Cs3RbPt2Cl12 (space group P-4m2, No. 115) by DFT-r2SCAN (remark: doubtful) => electron effective mass 0.88 m_e
PbHfO2S (space group P4/mmm, No. 123), at 9 GPa by DFT-PBEsol (remark: without LO-TO splitting) => highest zone-center phonon 532 cm-1
rhombohedral BaTiO3 (space group R3m) by PBEsol0 => calculated smallest direct gap 4.831 eV [expt.: BaTiO3 (tetragonal, P4mm): smallest direct gap = 3.13 eV (single crystal, 298 K, from k^2 extrapolation, optical absorption edge)]
ZrVN2 (space group P-6m2), at 7.5 GPa by DFT-r2SCAN => volume 10.0 Å³/atom
Ni3Au (space group R-3m, No. 166) by DFT-r2SCAN (remark: doubtful: it includes the strain energy of another functional's geometry) => formation energy 0.19 eV/atom
B3Al3P5As (space group Pmm2, No. 25) by DFT-PBE => density 2.894 g/cm³, mean distance to the nearest neighbour 2.136 Å, lattice constant a 3.537 Å, lattice constant b 10.55 Å, lattice constant c 5.274 Å, mean distance from the B site to its 4 nearest neighbours 2.079 Å
In2AsSb (space group P-4m2, No. 115) by PET-OMat-S (machine-learned potential) => lowest optical phonon at the zone centre (negative if imaginary) 43.32 cm⁻¹
Al3GaO6 (space group R3, No. 146), +2% biaxial strain in the (0001) plane, other dimensions held by HSE06@PBE => calculated smallest direct gap 6.086 eV [expt.: Al3GaO6 (alloy, R-3c): band gap = 7.88 eV (film, XPS energy-loss onset)]
SnGe6Si (space group P3m1, No. 156), +3% uniaxial strain along [0001], other dimensions held by GFN1-xTB (tight binding) => calculated band gap 0.00 eV
CuSbBr4 (space group P2/m) by DFT (LDA) (remark: without LO-TO splitting) => highest zone-center phonon 195 cm-1
CuO (space group P42/mmc), +0.75% biaxial strain in the (001) plane by PET-OMAD-S (machine-learned potential) => lowest optical phonon at the zone centre (negative if imaginary) 162.9 cm⁻¹
GaAlS3 (space group C2/m, No. 12), on the lattice of GaAlSe3 by DFT-PBE => mean distance to the nearest neighbour 2.424 Å, mean distance from the S site to its first shell of neighbours 2.509 Å
Sr2ZrHfO6 (space group P4mm, No. 99) by SevenNet-l3i5 (machine-learned potential) => shear modulus (Hill average) 65.93 GPa, Young's modulus (Hill average) 171.7 GPa, energy relative to the Amm2 structure -0.34 meV/atom, Poisson's ratio (Hill average) 0.302, longitudinal speed of sound in a polycrystal 6.139 km/s, transverse speed of sound in a polycrystal 3.269 km/s
Sc3Al (space group P63/mmc, No. 194) by DFT-PBEsol => density of states within about 0.2 eV of the Fermi level 1.503 states/eV per atom
BaB2SnO6 (space group R-3, No. 148) by DFT-r2SCAN => calculated smallest direct gap 4.769 eV
MnFe2Co2Ni7 (space group Amm2) by SevenNet-0 (machine-learned potential) => formation energy -0.02 eV/atom
SnGe2Si3N8 (space group Pm, No. 6), -3% uniaxial strain along [100] by DFT-PBEsol => longest distance from Sn to its first shell of neighbours 2.034 Å, mean transverse strain 0.811 %
Hf3Ta2S6Se4 (space group P3m1) by PBE+D3(BJ) => density of states within about 0.4 eV of the Fermi level 0.299 states/eV per atom
Zr2Br5Cl3 (space group P1), +2.4% biaxial strain in the (010) plane, other dimensions held by DFT (LDA) (remark: doubtful) => electron effective mass 2.99 m_e
cubic VO, +1.5% biaxial strain in the (110) plane by DFT-PBEsol => magnetic moment 0.00 μB/atom
Ga3AlPAs3 (space group R3m), +1% biaxial strain in the (0001) plane by PET-MAD-S 1.6+D3(BJ) (machine-learned potential) => volume 22.2 Å³/atom
AlBN2 (space group Cm), -0.8% biaxial strain in the (100) plane by GW (G0W0@PBE) => calculated band gap 4.49 eV
Y2GaN3 (space group P3m1, No. 156), on the lattice of In2GaN3 by SCAN => calculated smallest direct gap 2.260 eV
Hf3CN2 (space group P-3m1, No. 164) by PET-OMAD-S (machine-learned potential) => elastic constant C44 193.8 GPa, Poisson's ratio (Hill average) 0.231, longitudinal speed of sound in a polycrystal 5.880 km/s, transverse speed of sound in a polycrystal 3.477 km/s, elastic Debye temperature 505.5 K